When Cs<sub>2</sub>TaBiO<sub>6</sub> [#225] is calculated with MS1, the volume is 15 Å³ per atom. We ran MACE-MPA-0+D3(BJ) (machine-learned potential) on Sr<sub>3</sub>SSe<sub>2</sub> [#164] and found that its lowest optical phonon at the zone centre (negative if imaginary) is 79.24 cm⁻¹. When V<sub>2</sub>Nb<sub>2</sub>CN<sub>3</sub> [#99] is calculated with PET-OMAD-S (machine-learned potential), the lowest optical phonon at the zone centre (negative if imaginary) is 67.73 cm⁻¹. We ran TASK on CaHgI2 [R-3m] (remark: doubtful) and found that its hole mass (harmonic mean over directions) is 0.884 m_e. When Sn<sub>2</sub>PbSi [#160] is calculated with DFT (LDA), the energy of formation is 0.2 eV per atom. We ran optB88-vdW on La3Y3MgIn2Al3 [Imm2] (remark: doubtful: it includes the strain energy of another functional's geometry) and found that its energy of formation is -0.4 eV per atom. When A15 V<sub>3</sub>Sn (uniaxially strained by -0.5% along [110]) is calculated with r²SCAN+rVV10, the density of states within about 0.2 eV of the Fermi level is 1.414 states/eV per atom, the energy relative to the unstrained cell is 0.107 meV/atom and the uniaxial stress, positive in tension is -0.291 GPa. We ran TM on BaGeP<sub>2</sub>S<sub>8</sub> [#12] and found that its volume is 23 Å³ per atom. When HfZrN<sub>2</sub>Se [#12] is calculated with r²SCAN+D3(BJ)+SOC, the volume is 15 Å³ per atom. When Rh4Bi4Se3S [R3] (-0.8% uniaxial strain along [11-20]) is calculated with PET-OMAD-S (machine-learned potential) (remark: without LO-TO splitting), the top optical phonon is 286 cm⁻¹. We ran DD-RSH-CAM on Bi<sub>4</sub>Se<sub>3</sub>O<sub>4</sub> [#38] and found that its theoretical smallest direct gap is 1.597 eV. When HfTaNbAu [#216] is calculated with HSEsol+SOC, the density of states within about 0.2 eV of the Fermi level is 0.736 states/eV per atom and the mean Fermi velocity is 3.855 10⁵ m/s. We ran DFT-HSE06 on Rb<sub>2</sub>NiO<sub>2</sub> [#139] and found that its theoretical band gap is 3.8 eV. We ran WC on LuInSe2 [R3m] (remark: doubtful: it includes the strain energy of another functional's geometry) and found that its energy of formation is -1.2 eV per atom. We ran DFT-HSE06 on α-silver gallium oxide [#166] (at 10 GPa) and found that its theoretical band gap is 2.2 eV. Experimentally, AgGaO2 (3-layer polytype, R-3m) at ambient pressure has a band gap of 2.5 eV (powder, diffuse reflectance). When Ba<sub>5</sub>RaAs<sub>3</sub>I<sub>3</sub> [#8] is calculated with DFT-PBEsol, the shear modulus (Hill average) is 14.25 GPa, the Young's modulus (Hill average) is 36.23 GPa, the highest zone-centre vibration of the computed cell is 134.7 cm⁻¹, the energy of mixing from Ra2AsI and Ba2AsI in the R-3m structure is 1.706 meV/atom, the Poisson's ratio (Hill average) is 0.271 and the longitudinal speed of sound in a polycrystal is 2.968 km/s. We ran DFT-r2SCAN on ZrAgGa2 [P4/mmm] (-1.5% biaxial strain in the (001) plane) and found that its volume is 17 Å³ per atom. When MgZn3Se4 [P-43m] is calculated with DFT (LDA), the theoretical band gap is 1.3 eV. We ran rVV10 on YSI [#59] and found that its volume is 34 Å³ per atom. We ran DFT-PBEsol on zinc telluride [#194] and found that its density of states within about 0.4 eV of the Fermi level is 0.341 states/eV per atom. We ran DFT-PBEsol on MnAu4 [C2/m] (remark: not the ground state) and found that its net moment is 0.0 μB per atom. Measurements on MnAu4 (Ni4Mo type, I4/m) find a saturation moment per atom of 0.83 μB (0 K, ordered state). When NaTaN<sub>2</sub> [#166] is calculated with DFT-r2SCAN, the lattice constant a is 3.124 Å, the lattice constant c is 16.88 Å, the density is 8.098 g/cm³ and the mean distance to the nearest neighbour is 2.204 Å. In experiments on it, a = 3.139, c = 16.925 Å. We ran DFT-r2SCAN on NiSi [P4/nmm] and found that its volume is 11 Å³ per atom. Experimentally, NiSi (Pnma) has a volume of 12.10 Å³/atom (diffraction). When Ga3Al2As5 [R3m] is calculated with DFT-HSE06, the theoretical band gap is 1.7 eV. Experimentally, Al0.40Ga0.60As (alloy, F-43m) has a band gap of 1.92 eV (film, 296 K, band-edge photoluminescence peak energy, composition by AES). When MgCd<sub>5</sub>Pt<sub>4</sub>Au<sub>2</sub> [#139] is calculated with rev-vdW-DF2 (remark: doubtful: it includes the strain energy of another functional's geometry), the energy of mixing from Mg3Pt2Au and Cd3Pt2Au in the P4/mmm structure is -6.716 meV/atom. When SrNi<sub>2</sub>Al<sub>9</sub> [#191] is calculated with r²SCAN+rVV10, the theoretical band gap is 0.0 eV. When TlTeO<sub>3</sub>F [#11] is calculated with DFT-r2SCAN, the volume is 17 Å³ per atom. We ran DFT-PBEsol on Sc<sub>6</sub>CoNi<sub>3</sub>Zn<sub>2</sub> [#107] ((001) biaxial strain, ε = +1.6%) and found that its volume is 16 Å³ per atom. When Sn2TaSb3O12 [P1] is calculated with DFT-PBEsol, the mean electron mass is 0.49 electron masses. We ran r²SCAN+D3(BJ) on HP1-silicon disulfide [#14] (remark: without LO-TO splitting) and found that its top optical phonon is 606 cm⁻¹. Experimentally, SiS2 (bulk chain structure of edge-sharing tetrahedra, Ibam) has a highest zone-centre phonon of 630 cm⁻¹ (Raman). When ZrSn<sub>2</sub>Se<sub>6</sub> [#164] (using the ZrPt<sub>2</sub>Se<sub>6</sub> cell parameters) is calculated with HSE06+D3(BJ), the theoretical band gap is 0.0 eV. When PtAgCu [#156] is calculated with r²SCAN+D3(BJ), the density of states within about 0.2 eV of the Fermi level is 0.333 states/eV per atom, the mean Fermi velocity is 9.016 10⁵ m/s, the Drude plasma energy (mean over directions) is 7.180 eV, the Drude plasma energy (in the basal plane) is 7.694 eV, the Drude plasma energy (along c) is 6.020 eV and the resistivity times mean free path, ρλ (mean over directions) is 8.988 10⁻¹⁶ Ω m².